We ran MS0 on orthorhombic Ge2Sn4SiC (space group Amm2) ([100] axis strained uniaxially by +1.6%) and found that its V/N is 25.2 Å3/atom.

We ran PET-OMAD-S (machine-learned potential) on CsCl-type VRu ((111)-plane biaxial strain: -2%) and found that its V/N is 12.8 Å3/atom. Experimentally, unstrained VRu (Pm-3m) has a volume of 13.37 Å³/atom (diffraction).

When monoclinic Pt4Ag (space group C2/m) is calculated with r2SCAN, the V/N is 15.6 Å3/atom.

When rhombohedral Sr2CoCu (space group R3m) is calculated with HSE06 (remark: doubtful), the V/N is 32.7 Å3/atom.

We ran HSE06 on orthorhombic ScNi4In (space group Cmmm) and found that its V/N is 14.3 Å3/atom.

When rhombohedral CdAl4P4S (space group R3m) is calculated with HSE06, the V/N is 21.3 Å3/atom.

We ran r2SCAN+D3(BJ) on orthorhombic YNaSTe (space group Cmmm) and found that its V/N is 26.0 Å3/atom.

We ran EAM (force field) on hexagonal AlCu (space group P6/mmm) ([1-100] axis strained uniaxially by +2.4%) and found that its V/N is 14.9 Å3/atom. Measurements on unstrained AlCu (C2/m) find a volume of 14.03 Å³/atom (diffraction).